Simulation summary

[r2SCAN meta-GGA] FePb₂ (space group P4₂/mnm, #136) (remark: not the ground state): average volume per atom = 26.6 Å³ per atom
[LAK] GaN (space group P42/mnm): average volume per atom = 12.3 Å³ per atom; vs experimental value: GaN (P63mc): volume 11.52 Å³/atom (diffraction)
[HSE06 hybrid DFT] HfPt₇ (space group Fm3̄m, #225): average volume per atom = 15.6 Å³ per atom
[r²SCAN+rVV10] CaGeCl₄ (space group C2/m, #12): average volume per atom = 26.5 Å³ per atom